Simulation summary

Task: estimate the DFT-LDA result for orthorhombic TiNiSi in Pnma, #62.
Answer: cell volume per atom 12.5 Å^3/atom
As measured, TiNiSi (Pnma) has a volume of 13.19 Å³/atom (diffraction).